First-principles data

Calculations on ordered Sn0.5Ge0.5O2 in No. 65 ([010] axis strained uniaxially by +2.4%) with HSE06@PBE yield a calculated minimum direct band gap of 2.683 eV. With PBE+D3(BJ), we obtain for SnZnO2 in No. 99 a calculated minimum direct band gap of 1.782 eV. Calculations on ordered PbSe0.5Te0.5 in No. 166 with r²SCAN+rVV10 yield a calculated minimum direct band gap of 0.799 eV. Measurements on PbSe0.5Te0.5 (alloy, Fm-3m) find a band gap of 0.3 eV (300 K, optical gap). With HSE06, we obtain for O3-RhNaO2 (-0.75% biaxial strain parallel to (0001)) a calculated minimum direct band gap of 3.359 eV. When unstrained RhNaO2 (R-3m) is measured, the band gap is 1.8 eV (298 K, UV-vis diffuse reflectance). With HSE06@PBE, we obtain for orthorhombic ZnSiN2 ([010] axis strained uniaxially by +3%) a calculated minimum direct band gap of 4.767 eV. Calculations on GaAl2N3 in No. 156 with r2SCAN yield a calculated minimum direct band gap of 3.669 eV. Experiment gives GaAl2N3 (alloy, P63mc) a band gap of 4.87 eV (film, optical transmittance and reflectance). Calculations on W2S3Se in Cm with LDA (VWN) yield a calculated minimum direct band gap of 1.475 eV. With HSE06@PBE, we obtain for MoSeTe in No. 164 (-2.4% biaxial strain parallel to (0001)) a calculated minimum direct band gap of 1.659 eV.